We ran PBEsol on MgCsRbBrCl$_3$ (I4mm) ((001) in-plane biaxial strain of +2%) (remark: without LO-TO splitting) and found that its highest optical phonon frequency at Γ is 280 cm^-1.

When SrMgCuZn (R3m) is calculated with MACE-MPA-0 (machine-learned potential) (remark: without LO-TO splitting), the highest optical phonon frequency at Γ is 259 cm^-1.

When Nb2WAl (Fm-3m) is calculated with PET-OMAD-S (machine-learned potential) (remark: without LO-TO splitting), the highest optical phonon frequency at Γ is 312 cm^-1.

We ran PET-OMat-S (machine-learned potential) on PtV$_4$ (R$\bar{3}$m) (remark: without LO-TO splitting) and found that its highest optical phonon frequency at Γ is 295 cm^-1.

When CoMnLaP$_2$ (I$\bar{4}$m2) is calculated with PBEsol (remark: without LO-TO splitting), the highest optical phonon frequency at Γ is 437 cm^-1.

We ran PBEsol on Ti$_2$Si$_5$C$_7$ (R3m) (remark: without LO-TO splitting) and found that its highest optical phonon frequency at Γ is 884 cm^-1.

We ran r²SCAN+D3(BJ) on AsPO2F6 (P-1) (remark: without LO-TO splitting) and found that its highest optical phonon frequency at Γ is 1204 cm^-1.

When Sn$_3$Cd$_3$S$_4$Se$_2$ (P3m1) is calculated with PET-OMat-S (machine-learned potential) (remark: without LO-TO splitting), the highest optical phonon frequency at Γ is 228 cm^-1.

We ran PBEsol on Mg$_3$Sr$_2$O$_5$ (Immm) (-0.8% [001] uniaxial strain) (remark: without LO-TO splitting) and found that its highest optical phonon frequency at Γ is 614 cm^-1.

We ran rVV10 on TiClI$_3$ (P6$_3$mc) (6 GPa) (remark: without LO-TO splitting) and found that its highest optical phonon frequency at Γ is 453 cm^-1.

We ran HSE06 on Cu5Ge (Cmmm) (remark: without LO-TO splitting) and found that its highest optical phonon frequency at Γ is 217 cm^-1.

We ran r2SCAN on Cu$_3$FeSi$_6$N$_6$ (P$\bar{3}$1m) (remark: without LO-TO splitting) and found that its highest optical phonon frequency at Γ is 1302 cm^-1.

We ran PBEsol on ordered Ba$_{0.8}$Sr$_{0.2}$Te (R$\bar{3}$m) (+3.6% [0001] uniaxial strain) (remark: without LO-TO splitting) and found that its highest optical phonon frequency at Γ is 145 cm^-1.

When Pd$_2$B (Pnnm) is calculated with PBEsol (remark: without LO-TO splitting), the highest optical phonon frequency at Γ is 591 cm^-1.

When SiSe$_2$ (Ibam) (4 GPa) is calculated with LDA (remark: without LO-TO splitting), the highest optical phonon frequency at Γ is 509 cm^-1. As measured, SiSe2 (bulk chain structure of edge-sharing tetrahedra, Ibam) at ambient pressure has a highest zone-centre phonon of 515 cm⁻¹ (Raman).

When Au$_2$BaP$_4$ (Fddd) ((010) in-plane biaxial strain of +2%) is calculated with PBEsol (remark: without LO-TO splitting), the highest optical phonon frequency at Γ is 441 cm^-1.

When wurtzite BP (-3.6% [0001] uniaxial strain) is calculated with SOGGA11 (remark: without LO-TO splitting), the highest optical phonon frequency at Γ is 845 cm^-1. Experiment gives unstrained BP (zinc blende, F-43m) a highest zone-centre phonon of 794 cm⁻¹ (300 K, Raman scattering).

When AlPtCuMg (F$\bar{4}$3m) is calculated with PET-OMat-S (machine-learned potential) (remark: without LO-TO splitting), the highest optical phonon frequency at Γ is 306 cm^-1.

When CdO (P3m1) is calculated with r2SCAN (remark: without LO-TO splitting), the highest optical phonon frequency at Γ is 460 cm^-1. Measurements on CdO (rocksalt, Fm-3m) find a highest zone-centre phonon of 262 cm⁻¹ (infrared measurements).

We ran HSE06 on Zr3SnO8 (P-43m) (remark: without LO-TO splitting) and found that its highest optical phonon frequency at Γ is 740 cm^-1.

When Sn4GeSi3 (R3m) (+4.5% shear strain between [1-100] and [0001]) is calculated with r2SCAN (remark: without LO-TO splitting), the highest optical phonon frequency at Γ is 449 cm^-1.

We ran PBEsol on PtAsTe (Pmn2$_1$) (remark: without LO-TO splitting) and found that its highest optical phonon frequency at Γ is 228 cm^-1.

We ran r2SCAN on Pt2Ge2TeS (P21) (at 10 GPa) (remark: without LO-TO splitting) and found that its highest optical phonon frequency at Γ is 330 cm^-1.

We ran LDA on TeAt (P$\bar{1}$) (remark: doubtful: this method may have relaxed the cell to another structure than the given one; without LO-TO splitting) and found that its highest optical phonon frequency at Γ is 149 cm^-1.

We ran PBEsol on GaRb$_2$F$_5$ (P4/mmm) (in the unit cell of K$_2$GaF$_5$) (remark: without LO-TO splitting) and found that its highest optical phonon frequency at Γ is 519 cm^-1.

When Mg$_3$Pb$_4$Se$_2$Te$_5$ (R3m) is calculated with PBEsol (remark: without LO-TO splitting), the highest optical phonon frequency at Γ is 271 cm^-1.

When Ti4MoV3C4 (R3m) is calculated with PET-OMAD-S (machine-learned potential) (remark: without LO-TO splitting), the highest optical phonon frequency at Γ is 732 cm^-1.

We ran PET-OMAD-S (machine-learned potential) on PdAu2In (Fm-3m) (remark: without LO-TO splitting) and found that its highest optical phonon frequency at Γ is 150 cm^-1.

When rhombohedral Cd5SSeTe3 (#160) is calculated with PET-MAD-S 1.6 (machine-learned potential) (remark: without LO-TO splitting), the highest optical phonon frequency at Γ is 264 cm^-1.

We ran r²SCAN+D3(BJ) on Mg$_2$SiO$_4$ (P$\bar{3}$m1) (remark: without LO-TO splitting) and found that its highest optical phonon frequency at Γ is 992 cm^-1. As measured, Mg2SiO4 (Fd-3m) has a highest zone-centre phonon of 834 cm⁻¹ (Raman).

When antiperovskite PtMn$_3$N (Pm$\bar{3}$m) is calculated with SevenNet-0 (machine-learned potential) (remark: not the ground state; without LO-TO splitting), the highest optical phonon frequency at Γ is 391 cm^-1.

When Sn$_2$Zn$_2$CaBa (P$\bar{3}$m1) is calculated with PET-OMat-S (machine-learned potential) (remark: without LO-TO splitting), the highest optical phonon frequency at Γ is 184 cm^-1.